Simulation summary

At the PET-MAD-S 1.6 (machine-learned potential) level, Hf1 Mo2 N3 (space group #12) (C2/m order with 50% unlike pairs) shows an energy relative to the C2/m order with 33% unlike pairs of -31.07 meV/atom. At the mBJ level, Ge2 S1 Sn1 Te2 (space group #8) shows a theoretical smallest direct gap of 0.869 eV. According to DFT-PBEsol, ordered Cd0.75Zn0.25S (space group #215) (+0.5% biaxial strain in the (001) plane) has a volume of 23.3 Å³ per atom. At the DFT (LDA) level, Nb6 Zn7 (space group #166) (-4.5% biaxial strain in the (0001) plane, other dimensions held) shows a mean distance to the nearest neighbour of 2.486 Å, a shortest distance from Zn to its first shell of neighbours of 2.345 Å and a longest distance from Zn to its first shell of neighbours of 2.861 Å. At the DFT-r2SCAN level, Cd1 Se1 Sn2 Te2 (space group #156) (on the lattice of Sn2GeSeTe2) shows a theoretical band gap of 0.00 eV. According to SevenNet-0 (machine-learned potential), ordered Mg0.25Hg0.75S0.75Se0.25 (space group #6) (+2% biaxial strain in the (001) plane, other dimensions held) has an energy relative to the unstrained cell of 6.723 meV/atom and a mean in-plane stress, positive in tension of 1.924 GPa. According to DFT-HSE06, α-quartz SiO2 (space group #154) has a theoretical smallest direct gap of 7.840 eV. In experiments on SiO2 (P42/mnm), the optical gap is 8.75 eV (single crystal, 290 K, optical absorption threshold). According to PET-MAD-S 1.6 (machine-learned potential), Cd1 Si1 Zn1 (space group #187) has an energy of formation of 0.30 eV per atom. At the HSE06@PBE level, ordered SnGe0.5Si0.5O3 (space group #146) shows a theoretical smallest direct gap of 3.951 eV. According to PET-MAD-S 1.6 (machine-learned potential), C1 Hf2 N1 (space group #166) has a volume of 12.1 Å³ per atom. At the PBE+D3(BJ) level, 1T-SnSSe shows an elastic constant C33 of 31.08 GPa and an elastic constant C44 of 10.87 GPa. According to rigid-ion Morse (force field), GeSiO4 (space group P63) (remark: doubtful) has a volume of 18.9 Å³ per atom.